Simulation summary

In experiments on Mn3Sn (P63/mmc), the volume is 15.77 Å³/atom (diffraction). Within SevenNet-l3i5 (machine-learned potential), Mn3Sn (I4/mmm) (remark: doubtful: it relaxed to a cell whose proportions differ from the given one's by over 8%) is found to have a V/N of 15.6 Å3/atom.
In the lab, SrSi2 (P4332) shows a band gap of 0.04 eV (polycrystal, electrical transport). Within DFT-LDA, SrSi$_2$ (P4$_3$32, No. 212) is found to have a calculated energy gap of 0.00 eV.
Within MACE-MPA-0 (machine-learned potential), YSc$_2$InN$_4$ (Pmmm, No. 47) is found to have a B$_0$ of 179 GPa.
Experiment gives unstrained HfO2 (P21/c) a volume of 11.53 Å³/atom (diffraction). HfO$_2$ (Pca2$_1$, No. 29) (-2% uniaxial strain parallel to [100]) was studied in GGA-PBEsol, where its V/N equals 10.8 Å3/atom.